Simulation summary

CdMgS₂SeZn in C2 by r²SCAN -> ε∞ (isotropic average) 5.096, static refractive index n(0) averaged over directions 2.257
MgNSSc in P4/mmm by r²SCAN (remark: doubtful) -> ε∞ (isotropic average) 7.852, static refractive index n(0) averaged over directions 2.802
Ba₃O₄Zn in Cmmm by r²SCAN -> ε∞ (isotropic average) 4.269, static refractive index n(0) averaged over directions 2.066
In₂P₂S₂SeTe₅ in P1 by GGA-PBEsol (remark: doubtful) -> ε∞ (isotropic average) 12.24, static refractive index n(0) averaged over directions 3.499
BrHNa₂O in P2₁/m by r²SCAN -> ε∞ (isotropic average) 2.557, static refractive index n(0) averaged over directions 1.599
tin dioxide in Ibam by r²SCAN -> ε∞ (isotropic average) 3.413, static refractive index n(0) averaged over directions 1.847; vs expt.: SnO2 (rutile, P42/mnm): electronic permittivity 3.9, refractive index 2.006
BeCdSeTe₃Zn₂ in Pm, at p = 4 GPa by GGA-PBEsol (remark: doubtful) -> ε∞ (isotropic average) 8.315, static refractive index n(0) averaged over directions 2.884
Ca₆HfS₈ in Fm3̄m by r²SCAN -> ε∞ (isotropic average) 4.657, static refractive index n(0) averaged over directions 2.158, signed birefringence (nε − nω) 0.000
tetragonal germanium dioxide, +3.6% [001]/[100] shear strain by LDA -> ε∞ (isotropic average) 4.322, static refractive index n(0) averaged over directions 2.079; vs expt.: unstrained GeO2 (P42/mnm): electronic permittivity 4.1 (in the basal plane); unstrained GeO2 (tetragonal, rutile, P42/mnm): refractive index 2.05
CdIn₂N₈P₂Zn₃ in P1 by r²SCAN -> ε∞ (isotropic average) 5.568, static refractive index n(0) averaged over directions 2.360
tribarium tungstate in C2/m by GGA-PBEsol -> ε∞ (isotropic average) 4.619, static refractive index n(0) averaged over directions 2.149
β-silver aluminate, +2.4% [001]/[010] shear strain by GGA-PBEsol (remark: doubtful) -> ε∞ (isotropic average) 4.510, static refractive index n(0) averaged over directions 2.124
AlAs₂Ga₄P₃ in R3m, biaxially strained by -3% in the (101̄0) plane by GGA-PBEsol (remark: doubtful) -> ε∞ (isotropic average) 10.85, static refractive index n(0) averaged over directions 3.293
NNbO in C2/m by GGA-PBEsol -> ε∞ (isotropic average) 9.004, static refractive index n(0) averaged over directions 3.001
Cs₂O₅P₂S in Imm2, biaxially strained by -2% in the (001) plane by r²SCAN -> ε∞ (isotropic average) 2.350, static refractive index n(0) averaged over directions 1.533
CaRhO6Br in P312 by r²SCAN (remark: doubtful) -> ε∞ (isotropic average) 8.377, static refractive index n(0) averaged over directions 2.894
Al₅As₄In₂P₃ in R3m by GGA-PBEsol (remark: doubtful) -> ε∞ (isotropic average) 9.848, static refractive index n(0) averaged over directions 3.138
BrCl₄IRb₂Se in I4mm by r2SCAN+D3(BJ)-ATM -> ε∞ (isotropic average) 3.836, static refractive index n(0) averaged over directions 1.958, signed birefringence (nε − nω) 0.226
Cd₃Te₄Zn in P3m1 by GGA-PBEsol (remark: doubtful) -> ε∞ (isotropic average) 8.778, directionally averaged lattice thermal conductivity κL at 300 K 3.900 W/m·K, basal-plane (⊥ c) lattice thermal conductivity at T = 300 K 3.935 W/m·K, lattice contribution to the c-axis thermal conductivity at 300 K 3.828 W/m·K, isotopically pure lattice thermal conductivity κ_pure at 300 K, averaged over x, y and z 3.966 W/m·K, static refractive index n(0) averaged over directions 2.963
MgSe₃Zn₂ in Cmc2₁ by r²SCAN -> ε∞ (isotropic average) 5.495, static refractive index n(0) averaged over directions 2.344
Li₂S₄SiZn in Pmn2₁ by r2SCAN+D4 -> ε∞ (isotropic average) 4.333, static refractive index n(0) averaged over directions 2.082
RbKNa4H6 in C2/m by GGA-PBEsol -> ε∞ (isotropic average) 3.072, static refractive index n(0) averaged over directions 1.753
GaIrMgZr in F4̄3m by SG4 (remark: doubtful) -> ε∞ (isotropic average) 19.54, static refractive index n(0) averaged over directions 4.420
Al₂Te₆Zn₃ in R3 by r2SCAN+D4 -> ε∞ (isotropic average) 7.285, static refractive index n(0) averaged over directions 2.699, signed birefringence (nε − nω) 0.040
MgCd2Zn2Se5 in I-4m2 by GGA-PBEsol (remark: doubtful) -> ε∞ (isotropic average) 7.005, static refractive index n(0) averaged over directions 2.647
Br₂CaCd in R3̄m by LDA -> ε∞ (isotropic average) 5.151, static refractive index n(0) averaged over directions 2.270, signed birefringence (nε − nω) -0.376
AuCl₂IRb₄ in P2/m by GGA-PBEsol -> ε∞ (isotropic average) 2.875, static refractive index n(0) averaged over directions 1.696
C₅Si₄Zr in P3m1 by r²SCAN (remark: doubtful) -> ε∞ (isotropic average) 9.382, static refractive index n(0) averaged over directions 3.063
SnPbAuI7 in P1 by r²SCAN (remark: doubtful) -> ε∞ (isotropic average) 7.137, static refractive index n(0) averaged over directions 2.671
CaGeMg in F4̄3m by GGA-PBEsol (remark: doubtful) -> ε∞ (isotropic average) 13.41, static refractive index n(0) averaged over directions 3.663
KYS2 in R-3m, +1% biaxial strain in the (11-20) plane by GAM -> ε∞ (isotropic average) 4.462, static refractive index n(0) averaged over directions 2.112
ClCsCuI in Cmcm by r²SCAN -> ε∞ (isotropic average) 3.646, static refractive index n(0) averaged over directions 1.909